Formula & Symmetry & Case & Method & Atomic volume [Å^3/atom] & observed \\
\hline
calcite CaCO3 & R-3c, no. 167 & 10 GPa & PET-OMat-S (machine-learned potential) & 11 & CaCO3 (R-3c) at ambient pressure: volume 12.23 Å³/atom (298 K, diffraction) \\
cubic KNa3Br4 & Pm-3m, no. 221 & - & DFT-PBE & 31 & - \\
TaSiC2 & P3m1 & - & MACE-MPA-0 (machine-learned potential) & 13 & - \\
Pd & Fm-3m & - & AM05 & 14 & volume 14.75 Å³/atom (diffraction) \\
trigonal SrAlGeH & P3m1, no. 156 & biaxially strained by +1% in the (0001) plane & DFT-PBEsol & 19 & - \\
rock-salt SrTe & Fm-3m & - & DFT (LDA) & 35 & - \\
Ge & - & 4 GPa & DFT-PBEsol & 22 & Ge (Fd-3m) at ambient pressure: volume 22.64 Å³/atom (298 K, diffraction) \\
tetragonal TiVGe2 & P4/mmm, no. 123 & - & MACE-MPA-0 (machine-learned potential) & 16 & - \\
body-centered cubic Na & - & 8 GPa & EAM (force field) & 23 & Na (Im-3m) at ambient pressure: volume 39.49 Å³/atom (293 K, diffraction) \\
alpha-MgH2 & P42/mnm, no. 136 & 2.5 GPa & MACE-MPA-0+D3(BJ) (machine-learned potential) & 9 & MgH2 (P42/mnm) at ambient pressure: volume 10.27 Å³/atom (diffraction) \\
trigonal YScAlN3 & P3m1, no. 156 & - & PET-MAD-S 1.6 (machine-learned potential) & 11 & - \\
AlN & - & biaxially strained by +2.4% in the (0001) plane & r2SCAN+D4 & 11 & unstrained AlN (P63mc): volume 10.43 Å³/atom (diffraction) \\
cubic perovskite CsCaBr3 & - & - & MACE-MPA-0 (machine-learned potential) & 38 & - \\
rhombohedral Ba2N & R-3m, no. 166 & biaxially strained by -2.4% in the (0001) plane & MACE-MPA-0 (machine-learned potential) & 35 & unstrained Ba2N (R-3m): volume 35.03 Å³/atom (293 K, diffraction) \\
rock-salt LiCl & - & - & DFT-PBEsol & 16 & volume 17.00 Å³/atom (diffraction) \\
Cu3Au-type PtCu3 & - & - & DFT-PBE & 13 & - \\